Relaxed structures from a DFT study of Re on Cd's site in CdS (P63mc)

They can include metastable forms and reference structures, such as a clean host or a free molecule. Learned potentials proposed many of the starting structures, and made any amorphous part.

A periodic cell (Cd23ReS24, charge +3, atomic moments summing to 1.7 μB), relaxed in r2SCAN+rVV10 with forces of up to 0.17 eV/Å left:
48
Lattice="8.2872 0 -6.7361 -4.1436 7.1769 -6.7361 4.1436 7.1769 6.7361" pbc="T T T"
Cd 2.003 8.313 -10.105
S 4.126 4.774 -7.585
S 2.072 8.375 -7.605
S 6.204 8.378 -7.606
Cd 4.061 2.452 -6.672
Cd 2.067 5.987 -6.715
Cd 6.105 6.024 -6.732
Cd 4.139 9.572 -6.712
Cd 8.279 9.557 -6.713
Cd 6.218 13.045 -6.729
S 8.293 2.388 -4.5
S 4.148 2.414 -4.158
S -2.083 5.972 -4.156
S 2.061 6.001 -4.177
S 6.211 5.983 -4.237
S 0.008 9.579 -4.229
S 4.15 9.578 -4.197
S 8.285 9.553 -4.176
S 6.227 13.161 -4.233
Cd 0.018 4.762 -3.489
Cd 4.14 4.827 -3.38
Cd 8.268 4.885 -3.374
Cd -1.964 8.339 -3.368
Cd 2.087 8.394 -3.367
Cd 6.203 8.373 -3.369
Cd 0.044 11.949 -3.367
Cd 8.261 11.938 -3.374
Cd 4.164 11.958 -3.365
S 4.139 4.79 -0.855
S 8.278 4.78 -0.873
S 2.04 8.342 -0.833
S 6.253 8.349 -0.833
S 0 11.95 -0.843
S 4.135 11.998 -0.83
S 1.831 1.326 -0.738
S 0.006 4.513 -0.748
S 10.574 8.508 -0.744
Cd 4.146 9.563 -0.084
Re -0.011 2.39 -0.016
Cd 4.23 2.457 0.012
Cd 6.213 5.971 0.022
Cd 2.173 6.017 0.066
Cd 2.05 13.044 0.067
S 4.145 9.564 2.483
S 2.093 5.964 2.578
S 6.237 5.982 2.56
Cd 6.199 8.374 3.248
Cd 2.085 8.386 3.252

A periodic cell (Cd23ReS24, charge +1), relaxed in r2SCAN+rVV10 with forces of up to 0.15 eV/Å left:
48
Lattice="8.2872 0 -6.7361 -4.1436 7.1769 -6.7361 4.1436 7.1769 6.7361" pbc="T T T"
S 4.116 4.775 -7.584
S 2.058 8.387 -7.618
S 6.197 8.353 -7.624
Cd 6.186 5.963 -6.776
Cd 4.152 2.403 -6.714
Cd 2.05 5.994 -6.747
Cd 8.274 9.537 -6.748
Cd 4.139 9.57 -6.739
S 8.288 2.401 -4.461
S 4.139 2.395 -4.179
S -2.058 5.976 -4.172
S 2.059 5.986 -4.205
S 6.218 5.987 -4.246
S 0.006 9.577 -4.236
S 4.15 9.581 -4.208
S 8.305 9.559 -4.206
S 6.231 13.166 -4.24
Cd 6.23 1.197 -3.416
Cd 0.018 4.755 -3.383
Cd 4.148 4.808 -3.396
Cd 8.284 4.798 -3.422
Cd -2.066 8.389 -3.424
Cd 2.076 8.38 -3.387
Cd 6.223 8.375 -3.391
Cd 0.029 11.957 -3.379
Cd 4.158 11.979 -3.39
Cd 8.282 11.954 -3.386
S 4.145 4.786 -0.857
S 8.299 4.785 -0.887
S 6.255 8.367 -0.852
S 4.11 11.992 -0.85
S 1.871 1.29 -0.766
S 0.002 4.566 -0.775
S 2.051 8.324 -0.848
S 10.535 8.479 -0.783
S 0.003 11.941 -0.843
Cd 4.143 9.561 -0.082
Re -0.011 2.391 -0.043
Cd 4.132 2.404 -0.03
Cd 2.089 5.951 0.022
Cd 6.221 5.974 -0.011
Cd 10.372 5.968 -0.034
Cd 2.04 13.143 0.032
S 6.226 6.002 2.531
S 4.155 9.573 2.467
S 2.089 5.99 2.556
Cd 2.105 8.399 3.338
Cd 6.194 8.387 3.356

A periodic cell (Cd23ReS24, charge +1, atomic moments summing to 1.6 μB), relaxed in r2SCAN+rVV10 with forces of up to 0.13 eV/Å left:
48
Lattice="8.2872 0 -6.7361 -4.1436 7.1769 -6.7361 4.1436 7.1769 6.7361" pbc="T T T"
S 4.13 4.764 -7.566
S 2.06 8.377 -7.615
S 6.166 8.404 -7.642
Cd 6.237 13.143 -6.766
Cd 4.196 2.392 -6.689
Cd 2.067 5.983 -6.731
Cd 6.133 6.043 -6.727
Cd 8.258 9.527 -6.725
Cd 4.115 9.595 -6.724
S 8.258 2.463 -4.51
S 4.15 2.399 -4.15
S -2.067 5.981 -4.165
S 2.045 5.989 -4.187
S 6.196 6.01 -4.202
S 8.314 9.549 -4.179
S -0.012 9.566 -4.244
S 4.143 9.579 -4.195
S 6.237 13.165 -4.237
Cd 6.252 1.195 -3.418
Cd 4.133 4.815 -3.372
Cd 8.27 4.81 -3.406
Cd -2.098 8.401 -3.439
Cd 2.064 8.385 -3.374
Cd 0.017 11.941 -3.375
Cd 8.282 11.948 -3.367
Cd 4.166 11.977 -3.381
Cd 0.006 4.779 -3.331
Cd 6.218 8.395 -3.348
S 8.291 4.808 -0.871
S 1.926 1.138 -0.777
S 4.107 4.774 -0.831
S 2.046 8.329 -0.832
S 6.273 8.367 -0.809
S -0.007 11.918 -0.84
S 4.157 11.946 -0.845
S -0.089 4.647 -0.71
S 10.606 8.502 -0.737
Re 0.108 2.416 -0.09
Cd 4.127 2.376 -0.04
Cd 6.196 5.964 -0.006
Cd 4.151 9.539 -0.044
Cd 2.071 13.034 0.04
Cd 2.073 5.972 0.056
S 6.22 5.977 2.539
S 4.157 9.59 2.513
S 2.084 5.997 2.58
Cd 6.207 8.365 3.318
Cd 2.117 8.393 3.386

A periodic cell (Cd23ReS24, charge -1), relaxed in r2SCAN+rVV10:
48
Lattice="8.2872 0 -6.7361 -4.1436 7.1769 -6.7361 4.1436 7.1769 6.7361" pbc="T T T"
Cd 6.14 8.436 -10.187
Cd 4.135 4.788 -10.094
S 4.123 4.769 -7.555
S 2.044 8.368 -7.63
S 6.154 8.406 -7.648
Cd 6.185 6.024 -6.758
Cd -0.036 9.523 -6.77
Cd 4.173 2.378 -6.71
Cd 2.044 5.978 -6.748
Cd 8.236 9.536 -6.734
Cd 4.097 9.59 -6.734
S 8.269 2.406 -4.589
S 4.134 2.4 -4.167
S -2.075 5.994 -4.178
S 2.041 5.98 -4.197
S 6.199 5.99 -4.213
S -0.008 9.565 -4.229
S 4.137 9.563 -4.198
S 8.305 9.562 -4.183
S 6.223 13.166 -4.229
Cd 6.273 1.229 -3.446
Cd 8.252 4.707 -3.416
Cd 4.134 4.811 -3.357
Cd 2.058 8.373 -3.361
Cd 6.22 8.374 -3.355
Cd 0 11.947 -3.364
Cd 4.158 11.967 -3.38
Cd -0.017 4.782 -3.332
Cd 10.385 8.398 -3.31
S 8.283 4.802 -0.87
S 1.924 1.177 -0.8
S -0.062 4.612 -0.753
S 4.058 4.759 -0.814
S 2.023 8.311 -0.823
S 6.252 8.33 -0.817
S -0.01 11.935 -0.827
S 4.143 11.907 -0.845
S 10.569 8.515 -0.734
Re 0.081 2.398 -0.158
Cd 6.173 5.917 -0.018
Cd 10.359 6.021 -0.044
Cd 4.135 9.5 -0.033
Cd 2.081 13.088 0.017
Cd 1.992 5.945 0.078
S 6.213 5.965 2.53
S 4.153 9.578 2.514
S 2.055 5.996 2.611
Cd 6.209 8.351 3.356

A periodic cell (Cd23ReS24, charge -1, atomic moments summing to 1.3 μB), relaxed in r2SCAN+rVV10:
48
Lattice="8.2872 0 -6.7361 -4.1436 7.1769 -6.7361 4.1436 7.1769 6.7361" pbc="T T T"
Cd 4.151 4.813 -10.104
S 4.133 4.769 -7.563
S 6.209 8.348 -7.618
S 2.095 8.365 -7.626
Re 8.205 2.303 -6.859
Cd 6.256 5.934 -6.778
Cd 0.015 9.538 -6.753
Cd 8.261 9.571 -6.756
Cd -2.066 6.047 -6.712
Cd 2.066 5.987 -6.737
Cd 4.153 9.554 -6.73
S 8.31 2.404 -4.541
S 4.147 2.396 -4.174
S -2.036 5.989 -4.161
S 2.063 5.985 -4.189
S 6.224 5.98 -4.226
S 0.031 9.59 -4.202
S 4.158 9.585 -4.192
S 8.29 9.59 -4.206
S 6.231 13.183 -4.226
Cd 6.305 1.257 -3.442
Cd 8.296 4.723 -3.433
Cd 4.154 4.8 -3.362
Cd -2.107 8.437 -3.435
Cd 2.086 8.38 -3.353
Cd 6.23 8.364 -3.375
Cd 0.028 11.974 -3.354
Cd 4.169 11.99 -3.365
Cd 2.082 1.213 -3.283
Cd 0.016 4.774 -3.283
S 8.273 4.76 -0.88
S 4.123 4.772 -0.822
S 2.044 8.338 -0.817
S 6.188 8.345 -0.838
S 10.382 8.428 -0.807
S 0.014 11.981 -0.814
S 4.122 11.973 -0.825
S 1.938 1.324 -0.726
S 0.018 4.539 -0.723
Cd 2.027 5.93 0.026
Cd 6.203 5.949 0.004
Cd 10.333 5.984 -0.038
Cd 4.12 9.561 -0.011
Cd 8.243 9.553 0.022
S 4.168 9.579 2.533
S 2.09 5.998 2.571
S 6.236 6.014 2.55
Cd 2.079 8.401 3.362

A periodic cell (Cd23ReS24, charge +5), relaxed in r2SCAN+rVV10 with forces of up to 0.16 eV/Å left:
48
Lattice="8.2872 0 -6.7361 -4.1436 7.1769 -6.7361 4.1436 7.1769 6.7361" pbc="T T T"
Cd 1.885 8.254 -10.057
S 4.154 4.774 -7.604
S 2.095 8.349 -7.602
S 6.21 8.423 -7.608
Re 8.286 2.391 -6.731
Cd 3.941 2.5 -6.674
Cd 2.098 5.981 -6.692
Cd 6 6.131 -6.69
Cd 4.135 9.573 -6.722
Cd 8.27 9.579 -6.691
Cd 0.227 9.68 -6.672
Cd 6.185 12.917 -6.692
S 8.307 2.382 -4.567
S 4.16 2.442 -4.183
S -2.104 5.978 -4.166
S 2.085 6.024 -4.162
S 6.21 5.983 -4.238
S 0.009 9.588 -4.22
S 4.141 9.582 -4.22
S 8.249 9.56 -4.16
S 6.231 13.164 -4.236
Cd 0.029 4.786 -3.645
Cd 4.145 4.839 -3.37
Cd 2.099 8.412 -3.355
Cd 6.167 8.379 -3.363
Cd 0.059 11.948 -3.352
Cd 4.182 11.933 -3.356
Cd 8.256 11.939 -3.377
Cd 8.263 4.997 -3.33
Cd -1.867 8.288 -3.326
S 4.128 4.774 -0.863
S 8.243 4.769 -0.873
S 6.227 8.317 -0.833
S 2.018 8.371 -0.827
S -0.007 11.973 -0.845
S 4.184 11.988 -0.826
S 1.762 1.375 -0.715
S -0.009 4.43 -0.709
S 10.655 8.543 -0.686
Cd 4.141 9.558 -0.083
Cd 6.201 5.955 0.042
Cd 2.266 6.088 0.082
Cd 2.08 12.906 0.086
S 4.136 9.555 2.511
S 2.105 5.929 2.57
S 6.253 5.951 2.575
Cd 2.043 8.366 3.1
Cd 6.223 8.353 3.082

A periodic cell (Cd23ReS24, atomic moments summing to 0.7 μB), relaxed in r2SCAN+rVV10:
48
Lattice="8.2872 0 -6.7361 -4.1436 7.1769 -6.7361 4.1436 7.1769 6.7361" pbc="T T T"
S 4.122 4.773 -7.577
S 2.058 8.382 -7.626
S 6.183 8.391 -7.643
Cd 2.055 5.989 -6.751
Cd 6.181 6.004 -6.774
Cd 4.187 2.385 -6.727
Cd 8.267 9.538 -6.748
Cd 4.126 9.586 -6.745
S 8.278 2.424 -4.513
S 4.141 2.398 -4.184
S -2.059 5.984 -4.18
S 2.052 5.984 -4.205
S 6.21 5.994 -4.234
S 0 9.573 -4.239
S 4.148 9.577 -4.209
S 8.313 9.56 -4.2
S 6.233 13.17 -4.243
Cd 6.258 1.219 -3.436
Cd 4.144 4.807 -3.385
Cd 8.276 4.765 -3.426
Cd -2.114 8.415 -3.449
Cd 2.069 8.38 -3.383
Cd 6.226 8.379 -3.379
Cd 0.018 11.953 -3.376
Cd 4.164 11.98 -3.393
Cd 8.286 11.961 -3.38
Cd 0.003 4.771 -3.341
S 8.298 4.8 -0.882
S 4.138 11.95 -0.856
S 1.913 1.205 -0.79
S -0.048 4.617 -0.752
S 4.108 4.773 -0.842
S 2.052 8.324 -0.842
S 6.261 8.356 -0.84
S 10.57 8.502 -0.76
S 0.001 11.938 -0.839
Re 0.06 2.405 -0.095
Cd 10.374 6.013 -0.052
Cd 4.15 9.538 -0.057
Cd 4.114 2.369 -0.042
Cd 2.04 5.949 0.035
Cd 6.201 5.952 -0.024
Cd 2.07 13.112 0.017
S 6.222 5.983 2.519
S 4.163 9.58 2.492
S 2.082 6.001 2.571
Cd 2.113 8.402 3.388
Cd 6.21 8.367 3.36

A periodic cell (Cd23ReS24, atomic moments summing to 2.3 μB), relaxed in r2SCAN+rVV10:
48
Lattice="8.2872 0 -6.7361 -4.1436 7.1769 -6.7361 4.1436 7.1769 6.7361" pbc="T T T"
Cd 6.13 8.437 -10.226
S 6.188 8.37 -7.675
S 4.183 4.751 -7.579
S 2.058 8.351 -7.601
Cd -2.095 6.009 -6.752
Cd 2.1 5.952 -6.767
Cd 6.272 5.969 -6.793
Cd 4.187 2.36 -6.708
Cd 4.131 9.541 -6.746
Cd 8.252 9.541 -6.745
Cd 6.188 13.082 -6.748
S 8.152 2.438 -4.478
S 6.225 6.013 -4.251
S -0.033 9.583 -4.266
S 4.138 2.416 -4.174
S -2.051 5.999 -4.198
S 2.078 5.996 -4.225
S 8.319 9.542 -4.195
S 4.142 9.572 -4.213
S 6.223 13.123 -4.213
Cd 6.213 1.172 -3.403
Cd 4.165 4.826 -3.39
Cd 8.283 4.775 -3.436
Cd 2.042 8.393 -3.411
Cd 6.219 8.384 -3.366
Cd 8.31 11.947 -3.385
Cd 0.006 11.955 -3.378
Cd 4.145 11.959 -3.362
Cd 0.034 4.802 -3.339
Cd 10.388 8.371 -3.285
S 8.267 4.75 -0.892
S 4.15 4.808 -0.853
S 2.053 8.386 -0.87
S 1.954 1.264 -0.848
S 0.085 4.655 -0.756
S 6.234 8.38 -0.826
S 0.001 11.94 -0.839
S 4.13 11.976 -0.828
S 10.499 8.369 -0.705
Re 0.007 2.38 -0.078
Cd 4.126 2.401 -0.082
Cd 2.11 6.023 0.013
Cd 6.229 5.977 -0.009
Cd 4.133 9.571 -0.022
S 2.082 6.001 2.55
S 6.221 5.985 2.534
S 4.124 9.591 2.524
Cd 6.205 8.388 3.316

A periodic cell (Cd23ReS24, atomic moments summing to 4 μB), relaxed in r2SCAN+rVV10:
48
Lattice="8.2872 0 -6.7361 -4.1436 7.1769 -6.7361 4.1436 7.1769 6.7361" pbc="T T T"
S 4.147 4.77 -7.594
S 2.061 8.365 -7.592
S 6.212 8.363 -7.591
Cd -2.084 6.007 -6.756
Cd 2.075 5.966 -6.762
Cd 6.234 5.955 -6.782
Re 8.27 2.38 -6.73
Cd 4.137 9.555 -6.749
S 8.288 2.388 -4.292
S 4.152 2.399 -4.211
S -2.061 5.999 -4.216
S 2.084 5.989 -4.221
S 6.236 5.985 -4.24
S 0.003 9.581 -4.232
S 4.15 9.575 -4.213
S 8.296 9.572 -4.215
S 6.223 13.159 -4.228
Cd 2.072 1.214 -3.383
Cd 6.226 1.194 -3.392
Cd 0.012 4.792 -3.399
Cd 4.166 4.8 -3.396
Cd 8.294 4.773 -3.394
Cd -2.069 8.394 -3.389
Cd 2.07 8.383 -3.393
Cd 6.224 8.371 -3.388
Cd 4.154 11.968 -3.381
Cd 8.299 11.968 -3.396
S 4.137 4.785 -0.857
S 8.28 4.774 -0.857
S 2.053 8.354 -0.855
S 6.212 8.365 -0.85
S -0.001 11.964 -0.852
S 1.988 1.251 -0.826
S 0.005 4.679 -0.842
S 10.417 8.408 -0.82
S 4.128 11.966 -0.844
Cd 4.128 2.389 -0.037
Cd 2.054 5.959 -0.019
Cd 6.21 5.971 -0.012
Cd 10.352 5.98 -0.032
Cd -0.006 9.568 -0.018
Cd 4.127 9.56 -0.027
Cd 8.286 9.555 -0.014
S 2.073 5.986 2.522
S 6.227 5.996 2.528
S 4.142 9.575 2.507
Cd 4.154 4.793 3.345
Cd 2.079 8.377 3.362

A periodic cell (Cd23ReS24, charge +2, atomic moments summing to 0.9 μB), relaxed in r2SCAN+rVV10 with forces of up to 0.12 eV/Å left:
48
Lattice="8.2872 0 -6.7361 -4.1436 7.1769 -6.7361 4.1436 7.1769 6.7361" pbc="T T T"
Cd 2.059 8.34 -10.129
S 4.123 4.768 -7.573
S 2.058 8.38 -7.607
S 6.192 8.361 -7.611
Cd 4.116 2.421 -6.675
Cd 2.058 5.989 -6.727
Cd 6.154 5.985 -6.745
Cd 8.269 9.543 -6.723
Cd 4.133 9.572 -6.722
Cd 6.222 13.102 -6.74
S 8.277 2.394 -4.472
S 2.062 5.995 -4.188
S 6.218 5.981 -4.229
S 0.006 9.581 -4.237
S 4.151 9.578 -4.198
S 8.299 9.551 -4.184
S 6.226 13.156 -4.23
S 4.146 2.401 -4.148
S -2.069 5.974 -4.15
Cd 0.025 4.759 -3.421
Cd 4.144 4.818 -3.381
Cd 8.286 4.836 -3.397
Cd -2.012 8.37 -3.391
Cd 2.08 8.388 -3.376
Cd 6.215 8.371 -3.372
Cd 8.271 11.941 -3.37
Cd 0.033 11.954 -3.368
Cd 4.159 11.966 -3.366
S 8.29 4.787 -0.876
S -0.017 4.538 -0.755
S 4.144 4.796 -0.849
S 2.039 8.332 -0.838
S 6.257 8.363 -0.833
S 10.563 8.511 -0.765
S -0.006 11.943 -0.837
S 4.117 11.994 -0.829
S 1.857 1.29 -0.73
Cd 4.141 9.561 -0.077
Re 0.005 2.389 -0.018
Cd 4.174 2.434 -0.015
Cd 2.127 5.983 0.044
Cd 6.221 5.979 0.015
Cd 2.037 13.097 0.058
S 4.147 9.571 2.483
S 2.092 5.98 2.563
S 6.23 5.997 2.558
Cd 2.098 8.39 3.322
Cd 6.194 8.388 3.311

A periodic cell (Cd23ReS24, charge +2, atomic moments summing to 2.5 μB), relaxed in r2SCAN+rVV10 with forces of up to 0.16 eV/Å left:
48
Lattice="8.2872 0 -6.7361 -4.1436 7.1769 -6.7361 4.1436 7.1769 6.7361" pbc="T T T"
S 4.125 4.777 -7.577
S 2.056 8.376 -7.616
S 6.175 8.417 -7.637
Cd 6.24 13.09 -6.76
Cd 4.149 2.425 -6.7
Cd 2.062 5.985 -6.718
Cd 6.099 6.069 -6.731
Cd 8.27 9.532 -6.716
Cd 4.114 9.591 -6.72
S 8.296 2.463 -4.508
S 4.152 2.409 -4.17
S -2.072 5.972 -4.159
S 2.044 5.994 -4.175
S 6.192 6.01 -4.22
S 8.305 9.55 -4.172
S 0 9.569 -4.248
S 4.145 9.579 -4.198
S 6.238 13.172 -4.243
Cd 6.198 1.173 -3.4
Cd 0.006 4.772 -3.378
Cd 4.132 4.824 -3.376
Cd 8.255 4.862 -3.391
Cd -2.034 8.371 -3.417
Cd 2.075 8.392 -3.367
Cd 6.209 8.392 -3.351
Cd 0.035 11.939 -3.369
Cd 8.272 11.946 -3.372
Cd 4.172 11.969 -3.376
S 8.284 4.799 -0.874
S 1.871 1.154 -0.765
S 4.108 4.77 -0.842
S 2.051 8.335 -0.826
S 6.275 8.355 -0.815
S 0.006 11.918 -0.841
S 4.16 11.953 -0.842
S -0.085 4.644 -0.687
S 10.612 8.48 -0.743
Re 0.059 2.421 -0.059
Cd 4.159 9.542 -0.05
Cd 4.146 2.395 -0.028
Cd 6.196 5.957 0.002
Cd 2.109 5.991 0.066
Cd 2.075 13.012 0.054
S 6.232 5.971 2.542
S 4.168 9.581 2.515
S 2.091 5.979 2.588
Cd 2.112 8.391 3.31
Cd 6.217 8.354 3.297

A periodic cell (Cd23ReS24, charge +4, atomic moments summing to 0.8 μB), relaxed in r2SCAN+rVV10 with forces of up to 0.11 eV/Å left:
48
Lattice="8.2872 0 -6.7361 -4.1436 7.1769 -6.7361 4.1436 7.1769 6.7361" pbc="T T T"
Cd 1.979 8.291 -10.093
S 4.125 4.771 -7.587
S 2.071 8.365 -7.601
S 6.194 8.391 -7.588
Re 8.28 2.387 -6.738
Cd 2.068 5.989 -6.705
Cd 6.048 6.06 -6.695
Cd 8.27 9.548 -6.69
Cd 4.124 9.572 -6.707
Cd 0.145 9.668 -6.704
Cd 6.202 12.952 -6.693
Cd 3.995 2.477 -6.646
S 8.292 2.39 -4.53
S 2.076 6.015 -4.176
S 6.209 5.994 -4.218
S 0.012 9.582 -4.226
S 4.151 9.585 -4.199
S 8.281 9.551 -4.161
S 6.225 13.151 -4.221
S 4.157 2.429 -4.146
S -2.085 5.965 -4.148
Cd 0.041 4.766 -3.547
Cd 4.142 4.841 -3.37
Cd 8.272 4.935 -3.356
Cd 2.101 8.401 -3.367
Cd 6.196 8.386 -3.356
Cd 0.046 11.946 -3.357
Cd 8.259 11.931 -3.37
Cd -1.903 8.305 -3.329
Cd 4.165 11.951 -3.348
S 4.141 4.8 -0.853
S 8.256 4.774 -0.866
S 6.232 8.345 -0.825
S 2.03 8.364 -0.839
S -0.008 11.94 -0.84
S 4.149 11.989 -0.822
S 1.789 1.335 -0.693
S -0.04 4.464 -0.728
S 10.607 8.541 -0.717
Cd 4.138 9.565 -0.077
Cd 6.21 5.975 0.035
Cd 2.243 6.078 0.091
Cd 2.052 12.975 0.088
S 4.143 9.561 2.496
S 2.103 5.959 2.58
S 6.239 5.964 2.57
Cd 6.214 8.365 3.148
Cd 2.081 8.383 3.228

A periodic cell (Cd47ReS48, charge +3, atomic moments summing to 1.7 μB), relaxed in r2SCAN+rVV10:
96
Lattice="0 0 13.4722 12.4308 7.1769 0 0 14.3539 0" pbc="T T T"
Cd 4.239 2.462 0.03
Cd 2.182 6.025 0.049
Cd 6.221 5.984 0.009
Cd 6.206 13.154 0.011
Cd 10.244 13.2 0.03
Cd 12.428 16.736 0.01
Cd 10.372 20.213 0.031
Cd 8.2 9.638 0.05
Cd 2.051 13.035 0.052
S 0.006 2.391 2.222
S 4.15 2.415 2.527
S 2.09 5.967 2.543
S 6.227 5.985 2.531
S 0.005 9.56 2.532
S 4.148 9.569 2.515
S 8.297 9.589 2.543
S 10.342 13.146 2.527
S 2.055 13.151 2.545
S 6.211 13.16 2.533
S 8.293 16.744 2.507
S 10.382 20.322 2.528
Cd 4.181 4.801 3.409
Cd 10.268 8.308 3.382
Cd 2.084 8.393 3.382
Cd 6.2 8.37 3.382
Cd 0 11.923 3.412
Cd 4.16 11.944 3.384
Cd 8.259 11.982 3.411
Cd 12.426 12.078 3.381
Cd 2.185 15.497 3.385
Cd 6.241 15.547 3.375
Cd 10.356 15.567 3.375
Cd 8.28 19.121 3.375
S 2.064 1.204 5.881
S 0.002 4.769 5.878
S 4.145 4.782 5.927
S 2.078 8.366 5.904
S 6.221 8.378 5.904
S 10.375 8.377 5.879
S 0 11.962 5.929
S 4.139 11.96 5.905
S 8.293 11.961 5.929
S 10.36 15.539 5.898
S 6.212 15.554 5.898
S 8.297 19.14 5.898
Cd 0.003 2.391 6.7
Cd 2.078 5.985 6.724
Cd 6.227 5.984 6.719
Cd 0.002 9.557 6.719
Cd 4.146 9.567 6.732
Cd 8.284 9.568 6.724
Cd 2.077 13.151 6.725
Cd 6.209 13.161 6.719
Cd 10.36 13.162 6.731
Cd 4.155 16.746 6.731
Cd 8.29 16.744 6.716
Cd 10.357 20.328 6.731
S 0.006 2.389 9.252
S 2.075 5.979 9.282
S 6.229 5.986 9.255
S 10.363 5.983 9.288
S 0.006 9.556 9.254
S 4.148 9.567 9.273
S 8.293 9.564 9.282
S 2.078 13.157 9.283
S 6.21 13.16 9.254
S 10.368 13.151 9.288
S 4.146 16.744 9.288
S 8.292 16.743 9.257
Cd 0.01 4.783 9.975
Cd 4.17 4.798 10.045
Cd 10.361 8.373 9.974
Cd 0.005 11.933 10.044
Cd 8.268 11.971 10.043
Cd 2.078 15.544 9.973
Cd 2.078 8.385 10.079
Cd 6.207 8.367 10.079
Cd 4.159 11.951 10.079
Cd 6.236 15.542 10.069
Cd 10.362 15.562 10.066
Cd 8.278 19.125 10.066
S 4.141 4.785 12.593
S 8.292 4.805 12.614
S 2.054 8.353 12.624
S 6.244 8.37 12.624
S 0.001 11.957 12.592
S 4.13 11.983 12.624
S 8.282 11.955 12.591
S 6.192 15.536 12.616
S 10.374 15.528 12.613
S 1.836 1.324 12.732
S 0 4.51 12.732
S 10.598 8.51 12.728
Re 0.003 2.39 13.453
Cd 4.144 9.567 13.46
Cd 8.286 16.742 13.451

A periodic cell (Cd47ReS48, charge +1), relaxed in r2SCAN+rVV10:
96
Lattice="0 0 13.4722 12.4308 7.1769 0 0 14.3539 0" pbc="T T T"
Cd 4.121 2.408 0.003
Cd 2.079 5.948 0.016
Cd 6.216 5.98 0.002
Cd 8.3 9.588 0.017
Cd 6.203 13.149 0.005
Cd 10.336 13.124 0
Cd 2.032 13.153 0.019
Cd 12.422 16.733 0.004
Cd 10.383 20.331 0.003
S 0 2.393 2.271
S 4.138 2.401 2.53
S 2.079 5.971 2.54
S 6.219 5.982 2.538
S 0 9.565 2.539
S 4.144 9.57 2.529
S 8.293 9.578 2.54
S 10.351 13.149 2.527
S 2.059 13.158 2.542
S 6.212 13.157 2.539
S 8.287 16.745 2.523
S 10.371 20.334 2.528
Cd 2.071 1.202 3.326
Cd 10.363 8.37 3.326
Cd 12.426 11.964 3.323
Cd 4.157 4.787 3.388
Cd 2.075 8.375 3.377
Cd 6.213 8.374 3.377
Cd 4.143 11.959 3.379
Cd 8.278 11.97 3.388
Cd 10.355 15.548 3.37
Cd 6.216 15.552 3.37
Cd 8.291 19.136 3.369
Cd 12.426 19.125 3.389
S 2.056 1.205 5.857
S 4.14 4.78 5.922
S 2.073 8.364 5.913
S 6.22 8.379 5.913
S 10.375 8.381 5.856
S 12.429 11.945 5.854
S 4.133 11.963 5.915
S 8.291 11.961 5.922
S 10.357 15.538 5.907
S 6.205 15.554 5.907
S 8.296 19.142 5.907
S 12.427 19.141 5.923
Cd 0.001 2.394 6.707
Cd 4.128 2.384 6.737
Cd 2.058 5.969 6.731
Cd 6.219 5.981 6.731
Cd 10.36 5.997 6.737
Cd 4.142 9.569 6.746
Cd 8.302 9.563 6.73
Cd 10.372 13.146 6.737
Cd 2.066 13.174 6.732
Cd 6.211 13.159 6.732
Cd 8.286 16.744 6.73
Cd 12.428 16.74 6.732
S 0.003 2.391 9.239
S 2.054 5.967 9.281
S 6.217 5.98 9.27
S 10.362 6.005 9.286
S 0.003 9.566 9.271
S 4.145 9.568 9.289
S 8.309 9.555 9.28
S 10.381 13.141 9.285
S 2.072 13.179 9.281
S 6.214 13.154 9.271
S 4.124 16.732 9.286
S 8.288 16.743 9.274
Cd 2.049 1.204 10.102
Cd 0.005 4.757 10.102
Cd 4.147 4.784 10.078
Cd 2.071 8.368 10.1
Cd 6.221 8.372 10.098
Cd 10.383 8.389 10.103
Cd 0.002 11.958 10.077
Cd 4.141 11.964 10.099
Cd 8.285 11.959 10.074
Cd 6.215 15.546 10.091
Cd 10.362 15.546 10.089
Cd 8.29 19.138 10.088
S 4.141 4.781 12.621
S 8.308 4.805 12.634
S 2.054 8.331 12.643
S 6.248 8.382 12.642
S 4.107 11.984 12.643
S 8.274 11.954 12.616
S 6.173 15.547 12.637
S 10.362 15.507 12.635
S 12.425 19.127 12.619
S 1.874 1.297 12.711
S 10.549 8.482 12.713
S 12.426 11.736 12.711
Re 12.429 9.566 13.435
Cd 4.136 9.565 13.462
Cd 8.279 16.738 13.455
